Q: What does DFT-r2SCAN give for Ag<sub>2</sub>ZnSiS<sub>4</sub> [#121]?
A: The mean atomic volume is 20.8 Å³/atom.

Q: What does DFT-r2SCAN give for ScTiN2 [R-3m]?
A: The mean atomic volume is 10.3 Å³/atom.

Task: estimate the r2SCAN+rVV10 result for Er<sub>6</sub>CoTe<sub>2</sub> [#38].
Answer: mean atomic volume 25.3 Å³/atom

Task: estimate the r2SCAN+U result for Ba<sub>7</sub>La<sub>16</sub>Cu<sub>4</sub>MgPt<sub>4</sub>O<sub>40</sub> [#1].
Answer: mean atomic volume 15.6 Å³/atom

Q: What does r2SCAN+rVV10 give for K2Se2 [P-62m]?
A: The mean atomic volume is 33.8 Å³/atom.

Task: estimate the DFT-PBEsol result for Nb<sub>15</sub>IrC<sub>8</sub> [#8].
Answer: mean atomic volume 13.6 Å³/atom

Task: estimate the DFT-r2SCAN result for Bi<sub>7</sub>CuV<sub>8</sub>O<sub>32</sub> [#1].
Answer: mean atomic volume 13.2 Å³/atom

Q: What does r2SCAN+U give for beta-VTeO<sub>4</sub>?
A: The mean atomic volume is 13.6 Å³/atom.
Measurements on VTeO4 (P21/c) find a volume of 13.41 Å³/atom (diffraction).

Task: estimate the DFT-r2SCAN result for VRhP [Pnma].
Answer: mean atomic volume 13.3 Å³/atom

Task: estimate the DFT-r2SCAN result for CaNi<sub>4</sub>O<sub>6</sub> [#63].
Answer: mean atomic volume 9.7 Å³/atom

Q: What does r2SCAN+rVV10 give for RbNaCdO<sub>2</sub> [#15]?
A: The mean atomic volume is 17.6 Å³/atom.

Task: estimate the r2SCAN+rVV10 result for YCu<sub>4</sub>Zn<sub>2</sub> [#139].
Answer: mean atomic volume 14.2 Å³/atom